DFT results

CdSnGe2O6(001) surface (C2/c, no. 15) (10.5 Å slab) was studied in HISS, where its E_vac − E_CBM equals 3.4 eV.
Within r2SCAN, CsPO2H2(010) surface (Pnma, no. 62) (9.9 Å slab) is found to have an E_vac − E_CBM of 0.3 eV.
Within r2SCAN, MgSnFeF6(100) surface (C2, no. 5) (5.3 Å slab) is found to have an E_vac − E_CBM of 2.9 eV.
SnSeTe(110) surface (C2/m, no. 12) (3.8 Å slab) was studied in HSE06 (remark: doubtful: this k-mesh is coarse for a metal), where its E_vac − E_CBM equals 4.4 eV.
Within r2SCAN+rVV10, Ba3Lu2O6(101) surface (I4/mmm, no. 139) (8.4 Å slab) is found to have an E_vac − E_CBM of 1.3 eV.
The (010) surface of MgHg4Te5 (R3m) (6.9 Å film) was studied in HISS (remark: doubtful: the cell's symmetry or starting geometry may have kept it from a lower structure), where its E_vac − E_CBM equals 3.8 eV.
CsPrS2(11-20) surface (R-3m, no. 166) (4.2 Å slab) was studied in TASK, where its E_vac − E_CBM equals 2.4 eV.
The (010) surface of Sc2Ga3AlN6 (Cmmm) (12.8 Å film) was studied in sX-LDA, where its E_vac − E_CBM equals 3.2 eV.
Within rVV10, a nanosheet of CrGe2F6 (P-1, no. 2) (2-layer-thick film) is found to have an E_vac − E_CBM of 2.7 eV.
ordered Si0.5Ge0.25Sn0.25(100) surface (Fmm2, no. 42) (12.1 Å film with H-terminated surfaces) was studied in r2SCAN, where its E_vac − E_CBM equals 3.8 eV.
Within HISS+SOC, ordered Mg0.5Hg0.5Te(100) surface (Pmn21, no. 31) (6.9 Å slab) is found to have an E_vac − E_CBM of 3.5 eV.
Within HISS, a (001) thin film of yttrium(III) oxide (Y2O3) (thickness ≈ 13 Å, Lu substituted for the outermost Y) is found to have an E_vac − E_CBM of 1.3 eV.
The (110) surface of Ag2HgGeS2Se2 (Fmm2) (5.8 Å film) was studied in optPBE-vdW, where its E_vac − E_CBM equals 4.8 eV.
Within N12-SX, the (001) surface of MgZnTe2 (Pnma) (11.5 Å film) is found to have an E_vac − E_CBM of 2.5 eV.
Within HSE12s, NaLi4NBr2(11-20) surface (R-3m, no. 166) (3.8 Å slab) is found to have an E_vac − E_CBM of 1.8 eV.
A nanosheet of BiIn3Sb2Te9 (Cm, no. 8) (1 ML) was studied in rVV10 (remark: doubtful), where its E_vac − E_CBM equals 5.1 eV.
Within PBEsol, CuSiAsS(11-20) surface (R3m, no. 160) (9.4 Å slab) is found to have an E_vac − E_CBM of 4.9 eV.
Within r2SCAN+rVV10, a nanosheet of α-stannous oxide (1 ML) is found to have an E_vac − E_CBM of 2.4 eV. As measured, SnO (P4/nmm) has an electron affinity of 3.8 eV (printed film about 4 nm thick, UPS).
KAuBr3(100) surface (C2/m, no. 12) (10.8 Å slab) was studied in optB88-vdW, where its E_vac − E_CBM equals 5.1 eV.
Li2SrSnSe4(100) surface (I-42m, no. 121) (7.0 Å slab) was studied in HISS+SOC, where its E_vac − E_CBM equals 3.7 eV.
Within vdW-DF-cx, a nanosheet of zirconium diselenide (ZrSe2) (R-3m, no. 166) (3-layer-thick film) is found to have an E_vac − E_CBM of 5.3 eV. In experiments on ZrSe2 (P-3m1), the electron affinity is 5.02 eV ((001) face, photoemission threshold minus known band gap).
AgZnGaTe3(010) surface (Cm, no. 8) (6.5 Å slab) was studied in AM05, where its E_vac − E_CBM equals 3.7 eV.
Tl2ReCl2Br4(110) surface (C2/m, no. 12) (23.0 Å slab) was studied in HSE06 (remark: not the ground state), where its E_vac − E_CBM equals 4.3 eV.
Within rMGGAC, the (110) surface of B-Ta2O5 (C2/c) (9.1 Å film) is found to have an E_vac − E_CBM of 3.3 eV. In experiments on Ta2O5 (phase not stated), the electron affinity is 3.2 eV.